Q: What does DFT-PBEsol give for MnRuRhSi (F-43m, no. 216)?
A: The net magnetization is 1.00 Bohr magnetons per atom.

As measured, HoNi2B2C (I4/mmm) has a saturation moment per atom of 1.667 μB (single crystal, in a saturating field, 2 K, SQUID magnetisation).
Q: What does DFT (r2SCAN) give for HoNi2B2C (I4/mmm, no. 139)?
A: The net magnetization is 0.63 Bohr magnetons per atom.

Q: What does DFT-PBEsol give for Nb7Mn6 (R-3m) (remark: doubtful: two programs disagree under PBEsol)?
A: The net magnetization is 0.15 Bohr magnetons per atom.

Task: estimate the hybrid DFT (HSE06) result for the (001) face of MnCo2 (Cmcm, no. 63) (3.9 Å film).
Answer: net magnetization 2.58 Bohr magnetons per atom

Q: What does DFT-PBEsol give for a film with its surfaces parallel to the (001) planes of Cr2Rh5 (about 10 Å thick ({11-23} on the underlying hexagonal axes), with Au for the outermost Rh) (remark: doubtful)?
A: The net magnetization is 0.15 Bohr magnetons per atom.

Task: estimate the DFT (LDA) result for Co4NiPtAl6 (C2/m).
Answer: net magnetization 0.11 Bohr magnetons per atom

Task: estimate the DFT-PBEsol result for CrRh2Co (I4/mmm, no. 139) (remark: doubtful).
Answer: net magnetization 0.15 Bohr magnetons per atom

Task: estimate the r2SCAN+rVV10 result for the (100) face of CuTa2O6 (P-1, no. 2) (10.9 Å film) (remark: not the ground state).
Answer: net magnetization 0.11 Bohr magnetons per atom

Experiment gives Co0.5Ni0.5 (alloy, fcc, Fm-3m) a saturation moment per atom of 1.173 μB (298 K).
Q: What does LDA (VWN) give for CoNi (P-6m2)?
A: The net magnetization is 1.15 Bohr magnetons per atom.

Task: estimate the AM05 result for the (100) face of RuCo2Ni2 (C2/m, no. 12) (3.6 Å film).
Answer: net magnetization 0.97 Bohr magnetons per atom

Task: estimate the HISS result for the (001) surface of TiMnO4 (P2/c) (9.7 Å film) (remark: not the ground state).
Answer: net magnetization 0.50 Bohr magnetons per atom

Task: estimate the PBEsol+SOC result for the (110) surface of WCr3 (Fm-3m) (6.2 Å film) (remark: doubtful).
Answer: net magnetization 0.00 Bohr magnetons per atom

Task: estimate the hybrid DFT (HSE06) result for the (010) face of Fe2Pt2PdNi (Cm, no. 8) (7.6 Å film).
Answer: net magnetization 1.48 Bohr magnetons per atom

Q: What does hybrid DFT (HSE06) give for the (010) face of Ag2CrGaF8 (Cmmm, no. 65) (7.6 Å film)?
A: The net magnetization is 0.25 Bohr magnetons per atom.

Q: What does DFT (r2SCAN) give for the (11-20) face of HCoOCl (P6_3mc, no. 186) (6.6 Å film)?
A: The net magnetization is 0.75 Bohr magnetons per atom.

Q: What does GAM give for Mn2HfZr2S8 (C2/m, no. 12)?
A: The net magnetization is 0.77 Bohr magnetons per atom.

Task: estimate the DFT-PBEsol result for the (100) face of Li3UO4 (I4/mmm, no. 139) (11.1 Å film).
Answer: net magnetization 0.12 Bohr magnetons per atom

Q: What does DFT (r2SCAN) give for the (010) face of SrFe2ZrO6 (Pmn2_1, no. 31) (11.0 Å film) (remark: not the ground state; doubtful: the result may owe much to the strain of another method's geometry)?
A: The net magnetization is 0.92 Bohr magnetons per atom.

Q: What does DFT (LDA) give for the (010) face of Cr5Fe3 (Cmmm, no. 65) (3.9 Å film)?
A: The net magnetization is 0.98 Bohr magnetons per atom.

Task: estimate the DFT (r2SCAN) result for the (100) surface of VPd (Pnma) (9.2 Å film).
Answer: net magnetization 1.03 Bohr magnetons per atom

Task: estimate the EV93 result for HfNbNi2Si4 (P4mm) (remark: doubtful).
Answer: net magnetization 0.10 Bohr magnetons per atom

Q: What does DFT-PBEsol give for WMo2Co2 (I4mm, no. 107)?
A: The net magnetization is 0.31 Bohr magnetons per atom.

Task: estimate the hybrid DFT (HSE06) result for the (001) face of EuHfS3 (Pnma, no. 62) (12.9 Å film).
Answer: net magnetization 1.40 Bohr magnetons per atom

Q: What does DFT (r2SCAN) give for ordered Mn2IrRh2PtAl1.5Ga0.5 (Fmm2, no. 42)?
A: The net magnetization is 1.15 Bohr magnetons per atom.